[WC] zinc-blende beryllia, (001) biaxial strain, ε = +3%: cell volume per atom = 7.2 Å^3/atom [measured: unstrained BeO (P63mc): volume = 6.90 Å³/atom (diffraction)]